Simulation summary

At the r2SCAN meta-GGA level, BaPbHgO2Cl2 [Cm] (at the lattice parameters of BaPbHgO2Br2) shows a Debye temperature derived from elastic moduli of 147.6 K.

According to AM05, Cs2KVCl6 [Fm-3m] has a magnetic moment per atom of 0.2 μB/atom.

At the SevenNet-l3i5 (machine-learned potential) level, CuPt [Pmma] shows an E_f of -0.1 eV atom⁻¹.

At the rev-vdW-DF2 level, CuN2 [R-3m] (at the lattice parameters of CuO2) (remark: without LO-TO splitting) shows a maximum zone-center phonon frequency (no LO-TO splitting) of 548 cm^-1.

According to GGA-PBEsol, Pb3CdSnS5 [R3m] has a computed direct gap E_g,dir of 0.214 eV.

At the r2SCAN meta-GGA level, NiVO4 [P2/c] ([010] axis strained uniaxially by -2.25%) shows a magnetic moment per atom of 0.2 μB/atom.

According to DFT-LDA, HgGeS [P3m1] has an onset energy of strong light absorption (abs. coeff. 10/μm) of 1.429 eV, a reflectance at 589 nm of 40.84 %, an index of refraction n for 589 nm light of 3.644, an extinction coefficient κ (λ = 589 nm) of 1.752, an index of refraction n for 193 nm light of 1.264 and an extinction coefficient κ (λ = 193 nm) of 2.131.

At the DFT-LDA level, Au2InSn [Pm] (Pm-ordered, unlike-pair fraction 100%) shows a density of states within about 0.4 eV of the Fermi energy of 0.394 states/eV per atom.

At the GGA-PBEsol level, Os4FeGa5 [P4/mmm] (+1.6% biaxial strain in the (110) plane) shows an a-axis length of 3.006 Å, a c lattice constant of 15.06 Å, a calculated density of 14.23 g cm⁻³, an average nearest-neighbor distance of 2.571 Å, a shortest bond length from Fe to its first coordination sphere of 2.517 Å and a longest Fe–neighbour distance in the first coordination sphere of 2.567 Å.

At the r2SCAN meta-GGA level, LiYbPb [P-6m2] shows a volume of 25 Å^3/atom. Experimentally, it has a volume of 25.42 Å³/atom (293 K, diffraction).

At the PET-OMat-S (machine-learned potential) level, La4PTe3 [I4/mmm] shows a bulk modulus B of 55 GPa.

At the GGA-PBEsol level, BaPd [Pnma] shows an E_f of -0.5 eV atom⁻¹.

At the DFT-LDA level, Bi4P3Se [Pm] shows a density of states within about 0.2 eV of the Fermi energy of 0.372 states/eV per atom.

At the HSE06 hybrid DFT level, Zr2CdC [P63/mmc] shows a computed VBM–CBM gap of 0.0 eV.

At the GGA-PBEsol level, ScTi2In3 [Cmmm] shows an E_f of -0.3 eV atom⁻¹.

At the rMS-RPBEl level, Mn2RuAuSb2 [P-4m2] ([110] axis strained uniaxially by +3%) shows a density of states within about 0.2 eV of the Fermi energy of 0.574 states/eV per atom, an electron spin polarization in an energy window around E_F of 14.68 %, a largest single-site spin moment (m_max) of 3.979 μB, an E_strained − E_unstrained of 3.070 meV per atom and a uniaxial stress (tension positive) of 1.569 GPa.

At the r2SCAN meta-GGA level, Cu3Ga2 [P-3m1] shows a volume of 14 Å^3/atom.

According to TASK, PbIBr2 [C2/m] has a computed direct gap E_g,dir of 1.387 eV.

According to optB88-vdW, Cs2NaTiCl6 [Fm-3m] has a magnetic moment per atom of 0.1 μB/atom.

According to HSE06 hybrid DFT, GaAl4BAs6 [P3m1] has a computed VBM–CBM gap of 0.9 eV.

According to DFT-LDA, CrTa4NbB6 [P2/m] has a density of states within about 0.4 eV of the Fermi energy of 0.307 states/eV per atom.

At the DFT-LDA level, AuIn2Bi [R3m] shows a density of states within about 0.2 eV of the Fermi energy of 0.400 states/eV per atom and a mean Fermi speed of 8.781 10⁵ m/s.

According to r2SCAN+rVV10, 2H-PbI2 has a volume of 43 Å^3/atom. Measurements on it find a volume of 41.79 Å³/atom (diffraction).

According to GGA-PBEsol, Y2Co5P2 [P4/mmm] has a magnetic moment per atom of 0.1 μB/atom.